First-principles data

Compound; Symmetry; Case; Method; Remark; Result; experimental value
Lu2FeGa8; P4/mmm; -; PW91; -; V/N 18 Å3/atom; -
ordered Sc0.5Al0.5N; P4/mmm; (110) biaxial strain, ε∥ = +2%, ε⊥ = 0; DFT-PBE; -; "E(ε) − E(0) 11.75 meV/atom; mean in-plane stress σ∥ (positive = tensile) 8.952 GPa"; -
tetragonal titanium(II) hydride; -; (110) biaxial strain, ε = +0.5%; WC; -; "DOS near EF (about ±0.2 eV) 0.398 states/eV per atom; Fermi velocity averaged over the Fermi surface 2.325 10⁵ m/s"; -
Sc2BiAlO6; R3; -; SevenNet-0 (machine-learned potential); -; "C44 61.87 GPa; ν (Hill average) 0.324; polycrystalline P-wave velocity 6.361 km s⁻¹; polycrystalline shear wave velocity 3.249 km s⁻¹; elastic Debye temperature θD 471.4 K"; -
TaMoCuAl5; P4/mmm; -; DFT-PBEsol; -; V/N 15 Å3/atom; -
GeTa2C2Sn; P3m1; (0001) biaxial strain, ε = -1%; DFT-r2SCAN; -; DOS near EF (about ±0.2 eV) 0.449 states/eV per atom; -
InGa2Sb3; P3m1; -; DFT-PBEsol; -; formation energy -0.1 eV/atom; -
AgAuBr2; R-3m; -; DFT-PBEsol; -; formation energy -0.1 eV/atom; -
RuNiCl6; -; sheet, biaxial strain ε∥ = -0.5%; DFT-PBEsol; -; lowest optical phonon frequency at Γ (imaginary shown as negative) 117.2 cm^-1; -
disodium molybdate (Na2MoO4); Fd-3m; +0.5% axial strain in the [001] direction; DFT-PBEsol; -; "lowest optical phonon frequency at Γ (imaginary shown as negative) 111.2 cm^-1; ε∞ (isotropic average) 2.937; direction-averaged n(0) 1.714; birefringence n∥ − n⊥ relative to the optic axis 0.003"; unstrained Na2MoO4 (Fd-3m): refractive index = 1.714
ZrTa8AlC6; P-6m2; (0001) biaxial strain, ε = -1.6%; SevenNet-l3i5 (machine-learned potential); -; V/N 13 Å3/atom; -
Li2ZrTeO6; R3; (0001) biaxial strain, ε = -0.8%; DFT-PBE; -; "lattice parameter along the a axis 5.182 Å; unit cell dimension c 14.10 Å; D_calc 4.992 g/cm³; mean nearest-neighbor separation 1.966 Å; minimum distance from Li to its nearest neighbors 1.991 Å; longest Li–neighbour distance in the first coordination sphere 1.999 Å"; unstrained Li2ZrTeO6 (R3): a = 5.173, c = 13.851 Å (diffraction)
SnPtS4; P2/m; (100) biaxial strain, ε = -2%; PBE+D3(BJ); -; "E(ε) − E(0) 9.166 meV/atom; mean in-plane stress σ∥ (positive = tensile) -3.672 GPa"; -
YZn5; P6/mmm; -; AM05; -; V/N 16 Å3/atom; volume = 17.00 Å³/atom (diffraction)
MgZnGe2O6; R3; +0.8% uniaxial strain along [0001]; DFT-PBEsol; -; "E(ε) − E(0) 0.376 meV/atom; tension-positive uniaxial stress 1.836 GPa"; -
TiNb; Cmmm; -; DFT-PBEsol; -; "polycrystalline shear wave velocity 2.322 km s⁻¹; elastic Debye temperature θD 304.1 K"; Ti0.5Nb0.5 (alloy, Im-3m): Debye temperature = 236 K (calorimetric, low-temperature specific heat)
VSSe; -; sheet, biaxial strain ε∥ = +1%; DFT-r2SCAN; doubtful; EA 5.8 eV; -
LiPdGa6; P4/mmm; lattice parameters set to CePdGa6 values; MS2; -; DOS near EF (about ±0.2 eV) 0.278 states/eV per atom; -
zincblende indium monoantimonide; F-43m; -; DFT-r2SCAN; -; V/N 35 Å3/atom; volume = 33.98 Å³/atom (diffraction)
zirconium(IV) silicate (ZrSiO4); F-43m; -; HSE06@PBE; -; calculated band gap 6.5 eV; ZrSiO4 (body-centred tetragonal, I41/amd): band gap = 6.5 eV (approximate experimental value)
RuCo; R-3m; lattice parameters set to RuIr values; DFT-PBEsol; -; magnetic moment 0.7 μ_B/atom; -
GaAlO3; R3; (0001) biaxial strain, ε = +2%; PET-OMat-S (machine-learned potential); -; "E(ε) − E(0) 10.88 meV/atom; mean in-plane stress σ∥ (positive = tensile) 8.603 GPa"; -
B2 CoFe; -; -; r2SCAN+rVV10; -; elastic Debye temperature θD 550.9 K; -
CdSeMoO6; -; sheet, biaxial strain ε∥ = -3%; DFT-PBEsol; -; calculated band gap 3.4 eV; -